Task: estimate the GGA-PBEsol result for a neutral He interstitial in CaAlSiN3 (P21) (36-atom cell, from the pure elements).
Answer: formation energy 1.46 eV

Task: estimate the HSE result for neutral antisite Ga on the La sublattice in Ga3CoLa3Ge2 (P31m) (vs. pure elements, 27 atoms/cell) (remark: doubtful: it includes the strain energy of another functional's geometry).
Answer: formation energy 2.62 eV

Q: What does r²SCAN give for a Bi2CaO4(001) slab (C2/m) (12.2 Å slab)?
A: The electron affinity is 3.31 eV.

Task: estimate the HSE result for Re incorporated on the Ni sublattice in B2 nickel monoaluminide (1 out of 16).
Answer: substitution energy 1.26 eV

Q: What does r2SCAN+D3(BJ) give for ScLiSi2O6 clinopyroxene (C2/c)?
A: The calculated band gap is 5.66 eV.

Q: What does PET-OMat-S (machine-learned potential) give for neutral antisite Ti on the Sb sublattice in SnNiTi10Sb4 (C2) (vs. pure elements, 32 atoms/cell)?
A: The formation energy is 2.07 eV.

Q: What does GGA-PBEsol give for neutral interstitial Rb in CoRb3H6 (Fm-3m) (cell size N_atoms = 40)?
A: The largest shift of a host atom is 0.662 Å.

Task: estimate the r²SCAN result for the neutral Mg vacancy (site 3 of 3) in AlGaMg3N4 (Cc) (vs. pure elements, 36 atoms/cell).
Answer: formation energy 4.13 eV

Q: What does HSEsol give for a Cu2SrAsSb(100) slab (P4/nmm) (4.4 Å slab)?
A: The work function is 4.14 eV.

Task: estimate the PET-OMat-S+D3(BJ) (machine-learned potential) result for a CdTlRbSe2(010) slab (C2/m) (8.8 Å slab).
Answer: surface energy 0.38 J/m²

Q: What does PET-MAD-S 1.6 (machine-learned potential) give for a neutral C vacancy (site 5 of 5) in TaNbC2 (P-1) (32-atom cell, from the pure elements)?
A: The formation energy is 0.41 eV.

Task: estimate the r²SCAN result for a scheelite-type potassium pertechnetate(001) slab (I41/a) (12.6 Å slab).
Answer: mean distance to the nearest neighbour 1.889 Å, distance between the film's outermost nuclei 11.35 Å and shortest distance between two atoms 1.704 Å

Q: What does HSE give for a neutral O vacancy (3-fold site) in Ba2BiNbO6 (R3) (30-atom cell)?
A: The calculated widest gap near the Fermi level is 2.476 eV and the calculated gap between filled and empty levels is 2.476 eV.
Measurements on Ba2BiNbO6 (double perovskite, R-3) find a band gap of 2.8 eV (film, 300 K, UV-vis-NIR absorption).

Q: What does rev-vdW-DF2 give for Ta incorporated on the vanadium sublattice in MoVN2 (P-6m2) (1 out of 9)?
A: The density of states within about 0.4 eV of the Fermi level is 0.460 states/eV per atom.

Task: estimate the GGA-PBEsol result for a neutral O vacancy (next to 2 Bi and 1 In) in InBiO4 (P2/c) (24-atom cell).
Answer: calculated gap between filled and empty levels 0.601 eV

Q: What does HSE give for Si incorporated on the Bi sublattice in GeBiTe3 (P21/m) (x_Si = 12.5%)?
A: The density of states within about 0.4 eV of the Fermi level is 0.399 states/eV per atom.

Q: What does HSE give for the (11-20) surface of BaSrZnAl (R3m) (8.9 Å film) (remark: doubtful: it includes the strain energy of another functional's geometry)?
A: The surface energy is 0.56 J/m².

Q: What does HSE give for MgCd3S4 (P-43m)?
A: The shear modulus (Hill average) is 19.24 GPa, the Young's modulus (Hill average) is 52.07 GPa, the energy of mixing from CdS and MgS in the F-43m structure is 0.729 meV/atom, the Poisson's ratio (Hill average) is 0.353, the longitudinal speed of sound in a polycrystal is 4.541 km/s and the transverse speed of sound in a polycrystal is 2.164 km/s.

Q: What does vdW-DF2 give for neutral antisite Fe on the Cu sublattice in Cu2FeSc8 (C2/m) (cell size N_atoms = 33)?
A: The density of states within about 0.4 eV of the Fermi level is 0.968 states/eV per atom.

Task: estimate the HISS result for an ordered Zr0.8Ti0.2C(110) slab (I4/mmm) (4.6 Å slab) (remark: doubtful: it includes the strain energy of another functional's geometry).
Answer: surface energy 1.74 J/m²

Task: estimate the HSE result for a layered hexagonal MoMgN2(11-20) slab (7.2 Å slab).
Answer: electron affinity 3.12 eV

Q: What does TM give for a neutral Y vacancy in YTaN2O (Pmc21) (40-atom cell, from the pure elements) (remark: doubtful: it includes the strain energy of another functional's geometry)?
A: The formation energy is 9.69 eV.

Task: estimate the HSE result for a LaNa3Cl6(11-20) slab (R-3) (10.5 Å slab).
Answer: ionization potential 7.87 eV

Q: What does mBEEF give for ZrHfSSe3 (Cm) (remark: doubtful)?
A: The mean electron effective mass is 0.56 electron masses.

Task: estimate the r2SCAN+D3(BJ) result for neutral interstitial Cu in CuI2O6 (P21/m) (cell size N_atoms = 36).
Answer: net spin moment of the cell 3 μB and largest spin moment on one atom 0.571 μB

Task: estimate the WC result for Cu2Au3 (I4/mmm).
Answer: density of states within about 0.2 eV of the Fermi level 0.298 states/eV per atom

Task: estimate the GGA-PBEsol result for vanadium incorporated on the Mo sublattice in Ni5Mo (P-62m) (1 out of 6).
Answer: substitution energy -0.56 eV

Q: What does MACE-MPA-0 (machine-learned potential) give for Co3Hf2Ge (P63/mmc)?
A: The bulk modulus is 178 GPa.

Q: What does SG4 give for an AgCa2N(001) slab (Cmcm) (7.3 Å slab)?
A: The work function is 2.53 eV.

Task: estimate the GGA-PBEsol result for neutral antisite Th on the Mg sublattice in cubic Laves phase ThMg2 (24-atom supercell, Mg-rich conditions) (remark: doubtful).
Answer: formation energy 0.47 eV

Task: estimate the r2SCAN+rVV10 result for TcF2Cl2 (Cmmm).
Answer: lattice constant a 6.789 Å, lattice constant b 7.232 Å and lattice constant c 3.558 Å

Task: estimate the MACE-MPA-0 (machine-learned potential) result for a neutral Ru vacancy in RuCu5 (C2/m) (30-atom cell, Ru-rich).
Answer: formation energy 0.31 eV